Simulation summary

* alpha-gallium(III) oxide (space group R-3c, #167): r²SCAN B_0 235 GPa [experiment: bulk modulus = 220 GPa (powder, synchrotron X-ray diffraction in a diamond-anvil cell)]
* Rb2Mg2SbBi (space group P4mm, #99), neutral Bi vacancy, 24-site supercell, all Δμ = 0 relative to the elemental phases: LDA (remark: doubtful) formation energy 2.98 eV
* GaAl5P6 (space group P1, #1), neutral interstitial O atom, 48 atoms/cell: GGA-PBEsol max. displacement of host atoms 0.471 Å
* quaternary Heusler VFeCoAl, (110)-oriented surface, 6.0 Å thick film: AM05 average DOS within approximately ±0.2 eV of the Fermi level 0.850 states/eV per atom, spin polarisation of the electronic states near the Fermi level -6.29 %, largest on-site spin moment 0.598 Bohr magnetons